First-principles data

Within r2SCAN+U, Mn2Mo3O8 (manganese molybdenum oxide) [P6_3mc, no. 186] is found to have a Curie Weiss temperature of -54 K. Measurements on it find a Curie-Weiss temperature of -132.5 K (for Mn, from the magnetic susceptibility, on a polycrystal).

C2 Cu1 Hf4 S1 [P-6m2, no. 187] was studied in DFT-r2SCAN, where its density equals 11.4 g/cm³.

B1 C1 Fe1 La1 [P4/nmm, no. 129] was studied in DFT-r2SCAN, where its nearest neighbours (B–C) equals 1.48 Å, its nearest neighbours (Fe–B) equals 2.28 Å and its nearest neighbours (La–C) equals 2.68 Å.

Sr5Pb3F (strontium lead fluoride) [I4/mcm, no. 140] was studied in DFT-r2SCAN, where its states at the Fermi level equals 0.45 per eV per atom.

Pt3InB (platinum indium boride) [R-3m, no. 166] was studied in DFT-r2SCAN, where its colour CIELAB (L*) equals 78, its colour CIELAB (a*) equals 2, its colour CIELAB (b*) equals -3 and its colour CIELAB (C*) equals 3.

Within DFT-r2SCAN, BaCaNi3Ge2 [Pmma] is found to have a plasma frequency of 2.56 eV, a rms Fermi velocity of 3.06 ×10⁵ m/s, a resistivity times mean free path of 24.9 ×10⁻¹⁶ Ω m², a lowest plasma frequency of 0.98 eV, a highest plasma frequency of 3.21 eV and a resistivity times mean free path along best axis of 16.1 ×10⁻¹⁶ Ω m².

MnIn2F4 (manganese indium fluoride) [I4/mmm, no. 139] was studied in r2SCAN+U shifted to the HSE06 gap, where its refractive index at long wavelengths equals 1.99, its electronic permittivity equals 3.97, its refractive index at 589 nm equals 2.10, its birefringence at long wavelengths equals 0.007, its birefringence at 589 nm equals 0.015 and its Abbe number equals 12.

Within DFT-r2SCAN, the Pt-In compound Pt3In [I4/mmm, no. 139] is found to have a colour CIELAB (L*) of 84, a colour CIELAB (a*) of 1, a colour CIELAB (b*) of 5 and a colour CIELAB (C*) of 5.

B1 Li1 S3 Sr1 [Pnma, no. 62] was studied in r2SCAN shifted to the HSE06 gap, where its refractive index at 589 nm (along a) equals 2.15, its refractive index at 589 nm (along b) equals 2.28 and its refractive index at 589 nm (along c) equals 2.12.

Within DFT-r2SCAN, YAlSi (yttrium aluminum silicide) [P-6m2, no. 187] is found to have a field gradient Vzz (Si) of -0.42 ×10²¹ V/m² and a field gradient's asymmetry (Si) of 0.00.

FeVO4 [Cmcm] was studied in r2SCAN+U, where its nearest neighbours (V–O) equals 1.66 Å and its nearest neighbours (Fe–O) equals 1.98 Å.

Na6ZnO4 (sodium zinc oxide) [P6_3mc, no. 186] was studied in DFT-HSE06, where its theoretical least direct gap equals 3.17 eV and its theoretical band gap with spin-orbit coupling equals 3.17 eV.